According to hybrid DFT (HSE06), rhombohedral KErO2 (R-3m) (remark: 4f levels left out) has a calculated direct gap E_g^dir of 5.70 eV.

According to r2SCAN+U, K4Ni3F10 (I4/mmm) has a minimum zone-centre optical phonon frequency over the two magnetic orderings of 52 cm^-1 and a spin-induced phonon frequency shift at the Gamma point of 13 cm^-1.

At the r2SCAN+U level, monoclinic BiNiO3 (P21/m) shows a net magnetic moment μ of 0.00 μB per atom.

According to r2SCAN+rVV10, the (11-1) surface of ZrTe2Br5 (C2/m) has a surface energy of 0.15 J/m².

At the rev-vdW-DF2 level, ZnAs2Cl2 (R-3m) shows a mean atomic volume of 23.7 Å^3/atom.

According to hybrid DFT (HSE06), Ba3LaBi3 (R3c) has a calculated band gap of 0.96 eV.

At the r2SCAN+U level, orthorhombic Pt2TiO6 (P21212) shows a bulk elastic modulus of 229 GPa.

At the DFT (r2SCAN) level, hexagonal TiBeB (P63/mmc) shows a mean atomic volume of 9.7 Å^3/atom.

At the r2SCAN+rVV10 level, orthorhombic CdSb2 (Pna21) shows an enthalpy of formation of -0.02 eV atom⁻¹.

According to r2SCAN+rVV10, monoclinic AgAuSb2Te2 (Cc) has a mass density of 8.03 g/cm3 and a cohesive energy of the solid of 3.00 eV atom⁻¹.

According to r2SCAN+rVV10, monoclinic PtAuTe4 (C2/m) has an enthalpy of formation of -0.24 eV atom⁻¹.

At the r2SCAN+rVV10 level, rhombohedral Na2Pb2Te3 (R-3m) shows a bulk elastic modulus of 34 GPa.

At the DFT (r2SCAN) level, the (10-1) surface plane of monoclinic BaPbLa2Ga2O8 (P21) shows an ionisation energy of 5.44 eV.

According to hybrid DFT (HSE06), orthorhombic MgCd2S3 (Cmc21) has a calculated band gap of 2.94 eV.

According to DFT (r2SCAN), orthorhombic Cs2ZnPb (Cmcm) (temperature: 300) has a c-axis κ_lat at 300 K from first-principles Boltzmann transport (r²SCAN) of 0.39 W/mK.

According to DFT (r2SCAN), LiBiF4 (I41/a) has a mean atomic volume of 13.0 Å^3/atom. Experiment gives LiBiF4 (I41/a) a volume of 13.25 Å³/atom (diffraction).

At the r2SCAN+rVV10 level, the (0001) surface plane of rhombohedral NiPtS2Cl2 (R-3m) shows a surface energy of 0.14 J/m².

According to G0W0@r2SCAN, rhombohedral HfWC2 (R-3m) has a G0W0 electron lifetime at 2 eV of 5.7 fs, a G0W0 electron inelastic mean free path at 2 eV of 2.1 nm, a G0W0 electron inelastic mean free path at 5 eV of 1.7 nm, a G0W0 hole lifetime at 2 eV of 10.4 fs and a G0W0 hole inelastic mean free path at 2 eV of 7.0 nm.

According to DFT (r2SCAN), tetragonal ThMgAsN (P4/nmm) has a calculated band gap of 1.46 eV.

At the r2SCAN+rVV10 level, cubic La7Te8 (Fm-3m) (wavelength: 633, thickness: 10) shows a minimum plasma frequency over polarization directions of 3.25 eV, an E_p,mid/E_p,max of the three principal plasma energies of 1, a R at 633 nm of 17 %, a quasi-static Q_LSPR (−ε_1/ε_2) at 633 nm of 0.00, a perceptual lightness L* of 47 and an a* of 4.

According to DFT (r2SCAN), trigonal ErMg2SeS2 (P-3m1) has a shear modulus of 51 GPa and a tensile modulus of 126 GPa.

According to DFT (r2SCAN), hexagonal Ti3MnB8 (P6/mmm) has a mass density of 4.73 g/cm3, an energy above the convex hull of competing phases of 0 meV per atom, a cohesive energy of the solid of 6.49 eV atom⁻¹ and a density of states at the Fermi energy of 0.10 per eV per atom.

At the DFT (PBEsol) level, hexagonal Ni3CuGe2 (P6/mmm) shows a mass density of 7.92 g/cm3, an energy above the convex hull of competing phases of 169 meV per atom and a density of states at the Fermi energy of 0.51 per eV per atom.

According to DFT (r2SCAN), orthorhombic Pd3Pt5Se8 (Pmmm) (remark: without scattering by electrons) has a lattice contribution to the thermal conductivity along a at 300 K (Boltzmann transport, r2SCAN functional) of 24.60 W/mK, a r2SCAN lattice thermal conductivity κ_L in the b direction at 300 K from the phonon Boltzmann equation of 18.94 W/mK, a c-axis κ_lat at 300 K from first-principles Boltzmann transport (r²SCAN) of 16.08 W/mK, a mean κ_lat at 300 K with no phonon–isotope scattering (r2SCAN phonon BTE) of 20.39 W/mK and a largest principal value of the r2SCAN BTE lattice thermal conductivity tensor at 300 K of 24.60 W/mK.

According to r2SCAN+rVV10, the (010) surface plane of triclinic Tl2PdAs4Se6S2 (P-1) (remark: perhaps lowered by a distortion) has a surface energy of 0.33 J/m².

According to r2SCAN+U, La2NpO4S (Amm2) has a mass density of 7.07 g/cm3 and an energy above the convex hull of competing phases of 71 meV per atom.

At the DFT (r2SCAN) level, Os2TiAl (P63/mmc) shows a mass density of 12.08 g/cm3, an energy above the convex hull of competing phases of 370 meV per atom, a cohesive energy of the solid of 6.42 eV atom⁻¹ and a density of states at the Fermi energy of 0.78 per eV per atom.

According to DFT (r2SCAN), the (-111) surface plane of triclinic Rb4Hf4Ge3O16 (P1) has a surface energy of 0.72 J/m².

According to DFT (PBEsol), cubic Li2Au (Fm-3m) has a net magnetic moment μ of 0.00 μB per atom.

At the DFT (r2SCAN) level, ZrBeB (P-6m2) shows a mean atomic volume of 11.8 Å^3/atom.

According to r2SCAN+U, orthorhombic YNi2ScO7 (Imma) (temperature: 300) has a c-axis lattice thermal conductivity at 300 K from the Boltzmann transport equation with r2SCAN+U of 4.47 W/mK.

At the strained cells' stresses (r2SCAN) level, orthorhombic CsSn2GeSb3 (Pnma) (temperature: 900, bands: hse06, carriers: electrons, doping: 19) shows a longitudinal elastic constant c_l (input to AMSET) of 32 GPa.